{"formula": "Ca3MnReO7", "sg": "I4mm", "xc": "revPBE", "calculated band gap [eV]": 0.0}
{"formula": "CdSnO2", "sg": "P4mm", "xc": "vdW-DF2", "mean electron mass [m_e]": 0.71}
{"formula": "NiCuAl", "sg": "I4mm", "xc": "PBEsol", "volume [Å³/atom]": 12}
{"formula": "ordered AlP0.5As0.5", "sg": "P3m1", "case": "at 2 GPa", "xc": "GW (G0W0 from PBEsol)", "calculated band gap [eV]": 2.2}
{"formula": "Hf3GeO8", "sg": "Pmm2", "case": "on the lattice of Hf3SnO8", "xc": "PBE", "remark": "doubtful", "hole mass (harmonic mean over directions) [m_e]": 1.967}
{"formula": "lithium bismuthate (LiBiO3)", "sg": "R-3c", "xc": "PBEsol", "lattice constant a [Å]": 5.404, "lattice constant c [Å]": 14.23, "density [g/cm³]": 7.308, "mean distance to the nearest neighbour [Å]": 1.952, "shortest distance from Li to its first shell of neighbours [Å]": 1.912, "longest distance from Li to its first shell of neighbours [Å]": 1.912}
{"formula": "In2B4N3P3", "sg": "Amm2", "xc": "PET-OMAD-S+D3(BJ) (machine-learned potential)", "remark": "without LO-TO splitting", "top optical phonon [cm-1]": 1382}
{"formula": "matlockite (PbFCl)", "sg": "P4/nmm", "experiment": "optical gap 4.59 eV (single crystal, transmission edge)", "xc": "GLLB-SC", "calculated smallest direct gap [eV]": 6.066}
{"formula": "cadmium tin phosphide (CdSnP2)", "sg": "P3m1", "xc": "revTPSS", "density of states within about 0.2 eV of the Fermi level [states/eV per atom]": 0.135}
{"formula": "AlGaSbAs", "sg": "Pmm2", "xc": "vdW-DF2", "volume [Å³/atom]": 29}
{"formula": "TiAs", "sg": "Fm-3m", "xc": "PBE", "bulk modulus [GPa]": 116}
{"formula": "InBiNb2S4Se4", "case": "sheet", "xc": "PBE", "electron affinity [eV]": 5.3}
{"formula": "NiAs2", "sg": "C2/c", "case": "+2% uniaxial strain along [001]", "xc": "PBEsol", "energy relative to the unstrained cell [meV/atom]": 5.531, "uniaxial stress, positive in tension [GPa]": 5.183}
{"formula": "ordered W0.5Mo0.5S2", "sg": "R3m", "case": "+2.4% biaxial strain in the (0001) plane", "xc": "r2SCAN+rVV10", "hole mass (harmonic mean over directions) [m_e]": 0.535}
{"formula": "Ni3Cu3In2", "sg": "Pmm2", "xc": "LDA", "density of states within about 0.2 eV of the Fermi level [states/eV per atom]": 0.499}
{"formula": "Ca2TiZrO6", "sg": "P4/mmm", "case": "at 2 GPa", "xc": "r2SCAN", "mean electron mass [m_e]": 0.63}
{"formula": "Hg2ZnTe3", "sg": "I-4m2", "xc": "Stillinger-Weber (force field)", "shear modulus (Hill average) [GPa]": 15.85, "Young's modulus (Hill average) [GPa]": 42.62, "elastic constant C11 [GPa]": 72.32, "elastic constant C12 [GPa]": 29.73, "elastic constant C13 [GPa]": 36.44, "elastic constant C33 [GPa]": 61.08}
{"formula": "rock-salt rubidium bromide", "case": "-1% uniaxial strain along [001]", "xc": "PBE+D3(BJ)", "mean electron mass [m_e]": 0.37}
{"formula": "Ta3FeS6", "sg": "P6_322", "case": "spins alternating (0001) planes", "experiment": "Ta3FeS6 (ordered 2s-NbS2 superstructure, P6322): a = 5.739, c = 12.289 Å (X-ray powder diffraction)", "xc": "PBE", "lattice constant a [Å]": 5.734, "lattice constant c [Å]": 11.68, "density [g/cm³]": 7.899, "mean distance to the nearest neighbour [Å]": 2.360}
{"formula": "ZnSiN2", "sg": "P-6m2", "xc": "PBE+D3(BJ)", "volume [Å³/atom]": 12}
{"formula": "CaSi6N8", "sg": "Imm2", "xc": "PBEsol+D3(BJ)", "mean electron mass [m_e]": 1.32}
{"formula": "ordered TiSi0.5Ge0.5", "sg": "Pmmm", "xc": "MACE-MPA-0 (machine-learned potential)", "energy of formation [eV/atom]": -0.5}
{"formula": "HfZr2TiO8", "sg": "C222", "case": "+3% shear strain between [010] and [100]", "xc": "PBEsol", "lowest optical phonon at the zone centre (negative if imaginary) [cm⁻¹]": 88.93, "mean electronic relative permittivity": 4.875, "long-wavelength refractive index (mean over directions)": 2.208}
{"formula": "ordered Al0.5In0.5N", "sg": "P4/mmm", "xc": "PBEsol", "volume [Å³/atom]": 11}
{"formula": "Cu3SSe2", "sg": "Cmcm", "xc": "r2SCAN", "volume [Å³/atom]": 18}
{"formula": "Pb7Si", "sg": "P3m1", "xc": "r2SCAN", "energy of formation [eV/atom]": 0.3}
{"formula": "ZrSnTe", "sg": "P4/nmm", "xc": "MACE-MPA-0 (machine-learned potential)", "elastic constant C44 [GPa]": 49.83, "Poisson's ratio (Hill average)": 0.264, "longitudinal speed of sound in a polycrystal [km/s]": 4.461, "transverse speed of sound in a polycrystal [km/s]": 2.525, "elastic Debye temperature [K]": 288.1}
{"formula": "ordered In0.5Ga0.5As", "sg": "P3m1", "xc": "PET-OMat-S (machine-learned potential)", "lowest optical phonon at the zone centre (negative if imaginary) [cm⁻¹]": 43.35}
{"formula": "Ga4Al2P5As", "sg": "Pmm2", "case": "-0.5% uniaxial strain along [010]", "xc": "r2SCAN", "mean electron mass [m_e]": 0.38}
{"formula": "ordered In0.5Ga0.5S", "sg": "P-6m2", "xc": "optB88-vdW", "calculated smallest direct gap [eV]": 0.711}
{"formula": "Ti2NBr", "sg": "P-6m2", "case": "-2% biaxial strain in the (0001) plane", "xc": "r2SCAN", "calculated band gap [eV]": 0.0}
{"formula": "BaNi2Sn2", "sg": "P21/m", "xc": "PBE", "net moment [μB/atom]": 0.0}